Calculations on Rb3FeO4 [I4/mmm] with r²SCAN yield a net spin moment of 0.6 μ_B/atom.
Calculations on MoNbPt6 [#123] (biaxial ε_∥ = -1%, (001) plane) with r²SCAN yield a net spin moment of 0.4 μ_B/atom.
With r²SCAN, we obtain for Fe4Mn8In3Ga [Pm-3m] a net spin moment of 2.3 μ_B/atom.
Calculations on Ta2TiVO8 [Cmmm] with HSE06 yield a net spin moment of 0.2 μ_B/atom.
Calculations on LiMnS4Zr [#74] with PBEsol yield a net spin moment of 0.5 μ_B/atom.
With PBEsol, we obtain for FeNiP [#189] (lattice fixed to that of FeNiAs) a net spin moment of 0.5 μ_B/atom.
With HSE06+D3(BJ), we obtain for ReS4Se2Ta2 [#156] a net spin moment of 0.2 μ_B/atom.
With r²SCAN, we obtain for La2MnO6Zn [#148] a net spin moment of 0.3 μ_B/atom.
With r2SCAN+SOC, we obtain for Co4Ge5Ta [#123] a net spin moment of 0.4 μ_B/atom.
Calculations on a sheet of CoCrS2Br2 (+2% uniaxial strain along a shortest lattice vector, other dimensions held) with HSE06 yield a net spin moment of 0.5 μ_B/atom.
Calculations on Fe2Ni5Pt [#65] with WC yield a net spin moment of 1.2 μ_B/atom.
Calculations on CrMn2I6 [C2/m] (+1% biaxial strain in the (001) plane, other dimensions held) with rev-vdW-DF2 yield a net spin moment of 1.6 μ_B/atom.
With PBEsol, we obtain for PuIr3B2 [P6/mmm] a net spin moment of 0.9 μ_B/atom.
With PBEsol+SOC, we obtain for orthorhombic copper metagermanate ([001]–[100] shear strain: +4.5%) a net spin moment of 0.2 μ_B/atom.
Calculations on AlB2-type chromium diboride [#191] (biaxial ε_∥ = +1%, (0001) plane) with BLYP+SOC yield a net spin moment of 0.2 μ_B/atom.
With r²SCAN, we obtain for LaFe2Ga [P63/mmc] (spins alternating (11-20) planes) a net spin moment of 0.0 μ_B/atom.
With HISS, we obtain for Co3FePt [#11] (remark: doubtful: the cells may be in different spin or electronic states, so their differences needn't come from the stated change) a net spin moment of 1.8 μ_B/atom.
With PBEsol, we obtain for Pr2Fe2O3Se2 [I4/mmm] a net spin moment of 1.2 μ_B/atom.
With PBEsol, we obtain for Cs2NaVI6 [P-3m1] (+4.5% shear strain between [1-100] and [0001]) a net spin moment of 0.2 μ_B/atom.
With HSE06, we obtain for CCr6Se2 [#12] (lattice fixed to that of Ti6CSe2) (remark: doubtful) a net spin moment of 1.1 μ_B/atom.
Calculations on Nb2Se8SnV [#156] with TM yield a net spin moment of 0.1 μ_B/atom.
With MS-B86bl, we obtain for AsMnNi2 [#123] (biaxially strained by -2.4% in the (001) plane, cell otherwise fixed) a net spin moment of 0.0 μ_B/atom.
With vdW-DF-C09, we obtain for B20 manganese silicide [#198] a net spin moment of 0.5 μ_B/atom. In the lab, it shows a saturation moment per atom of 0.2 μB (cubic B20, single crystal, SQUID magnetometry).
With r²SCAN, we obtain for FeNiPt2 [#123] ([100] axis strained uniaxially by +1%) a net spin moment of 1.3 μ_B/atom.